{"formula": "ScTlTe2O8", "sg": "P-3m1", "xc": "PBEsol", "remark": "doubtful", "electron effective mass m* [m_0]": 0.88}
{"formula": "orthorhombic Hg3MgTe4", "sg": "Amm2", "xc": "MS2", "remark": "doubtful: it includes the strain energy of another functional's geometry", "formation energy [eV per atom]": -0.4}
{"formula": "tetragonal Cu2Ag2O3", "sg": "I4_1/amd", "case": "at 9 GPa", "xc": "r2SCAN", "dilatation ΔV/V [%]": -6.375}
{"formula": "1:2 ordered perovskite barium cobalt niobate", "case": "+2.25% shear strain between [0001] and [11-20]", "lab value": "unstrained Ba3CoNb2O9 (P-3m1): ordered moment 0.97 μB (for Co, 0.24 K, neutron powder diffraction)", "xc": "GAM", "density of states N(E) averaged over approximately EF ± 0.4 eV [states/eV per atom]": 0.231, "spin polarisation near the Fermi level [%]": -99.99, "largest atomic spin magnetic moment [μB]": 2.623}
{"formula": "hexagonal MnZrGe", "sg": "P-62m", "case": "spins up-up-down", "xc": "PBEsol", "magnetization M [μ_B/atom]": 0.2}
{"formula": "cubic SnMn3", "sg": "Pm-3n", "xc": "PBEsol+SOC", "remark": "not the ground state; doubtful: it includes the strain energy of another functional's geometry", "relative energy E_rel (reference: P63/mmc structure) [meV/atom]": 79.47}
{"formula": "LuCoAl2", "sg": "Cmcm", "xc": "PET-OMat-S (machine-learned potential)", "volume [Å^3/atom]": 17}
{"formula": "trigonal Zn2BeSe2Te", "sg": "P3m1", "xc": "HSE06", "volume [Å^3/atom]": 23}
{"formula": "TiNb11", "sg": "Cmmm", "xc": "PBEsol", "remark": "without LO-TO splitting", "highest Γ-point phonon frequency [cm^-1]": 223}
{"formula": "tetragonal CoFeMn2C4", "sg": "I-4", "case": "-2.4% uniaxial strain along [001]", "xc": "PBEsol", "volume [Å^3/atom]": 9}
{"formula": "rhombohedral Cr2Ti2C3", "sg": "R-3m", "case": "on the lattice of Ti2Mo2C3", "xc": "r2SCAN", "remark": "doubtful: the cells may be in different spin or electronic states, so their differences needn't come from the stated change", "average nearest-neighbor distance [Å]": 2.071, "average of the 6 shortest interatomic distances from the Cr site [Å]": 2.144}
{"formula": "tetragonal CuAgPb2S2F2", "sg": "P-4m2", "xc": "PBEsol", "hole conductivity effective mass (directional harmonic mean) [m_0]": 0.763, "optical transition energy (median) [eV]": 4.171}
{"formula": "Cs2InH5", "sg": "P4/mmm", "case": "+1% uniaxial strain along [110]", "xc": "mTASK", "remark": "doubtful: the differences between the cells may be largely numerical noise or rounding", "electron effective mass m* [m_0]": 0.58}
{"formula": "La2STeH2", "sg": "P-3m1", "xc": "LDA", "volume [Å^3/atom]": 19}
{"formula": "TiCo2Ge", "sg": "Fm-3m", "xc": "PBEsol", "volume [Å^3/atom]": 12}
{"formula": "NaMnO2", "sg": "P2/c", "case": "+0.75% uniaxial strain along [001]", "xc": "PBEsol+DMFT", "largest paramagnetic-state d-shell local moment at long times [μB]": 3.889, "highest instantaneous on-site magnetic moment of the d electrons [μB]": 3.969}
{"formula": "triclinic Y2La4Ge3Se3", "sg": "P-1", "xc": "PET-OMAD-S (machine-learned potential)", "ΘD (elastic) [K]": 217.7}
{"formula": "C16H48Ge4Tl2P2", "sg": "P-1", "xc": "rVV10", "remark": "doubtful: the cell isn't fully relaxed", "electron effective mass m* [m_0]": 0.55}
{"formula": "cubic Cu4CoTa", "sg": "F-43m", "xc": "PBEsol", "bulk elastic modulus [GPa]": 209}
{"formula": "tetragonal CrW2HfN2", "sg": "P4mm", "case": "on the lattice of TiW2CrN2", "xc": "PBEsol+DMFT", "theoretical electronic band gap [eV]": 0.0}
{"formula": "monoclinic AlMg2", "sg": "C2/c", "xc": "r2SCAN", "density of states N(E) averaged over approximately EF ± 0.2 eV [states/eV per atom]": 0.420}
{"formula": "Ba4BiO6", "sg": "R-3c", "case": "-1.2% biaxial strain in the (10-10) plane", "xc": "BLYP", "theoretical electronic band gap [eV]": 0.0}
{"formula": "orthorhombic MnBAsO", "sg": "Pmc2_1", "xc": "PBEsol+U", "magnetization M [μ_B/atom]": 0.0}
{"formula": "tetragonal MgNi5As", "sg": "P4/mmm", "xc": "r2SCAN", "density of states N(E) averaged over approximately EF ± 0.2 eV [states/eV per atom]": 0.854}
{"formula": "L10 NiFe", "sg": "P4/mmm", "lab value": "Fe0.5Ni0.5 (alloy, Fm-3m): saturation moment per atom 1.69 μB (experimental value quoted from Swartzendruber et al.)", "xc": "WC", "magnetization M [μ_B/atom]": 1.6}
{"formula": "trigonal Al3Ni2Ru", "sg": "P-3m1", "xc": "SevenNet-l3i5 (machine-learned potential)", "volume [Å^3/atom]": 13}
{"formula": "hexagonal Cs3Cl2Br", "sg": "P-6m2", "xc": "LDA", "remark": "without LO-TO splitting", "highest Γ-point phonon frequency [cm^-1]": 161}
{"formula": "hexagonal LaB4C4", "sg": "P-6m2", "xc": "PBEsol", "formation energy [eV per atom]": -0.1}
{"formula": "cubic Mn2Cr", "sg": "Fd-3m", "xc": "MS2", "theoretical electronic band gap [eV]": 0.0}
{"formula": "tetragonal TiZrHf2O8", "sg": "P-42m", "xc": "r2SCANh", "theoretical lowest direct band-gap energy E_dir [eV]": 4.840}
{"formula": "monoclinic FePO", "sg": "P2_1/c", "xc": "r2SCAN", "density of states N(E) averaged over approximately EF ± 0.4 eV [states/eV per atom]": 0.172, "spin polarisation near the Fermi level [%]": -98.09, "largest atomic spin magnetic moment [μB]": 1.075}
{"formula": "tetragonal Co4WTi5", "sg": "P4/mmm", "case": "at 4 GPa", "xc": "optB86b-vdW", "density of states N(E) averaged over approximately EF ± 0.2 eV [states/eV per atom]": 1.048}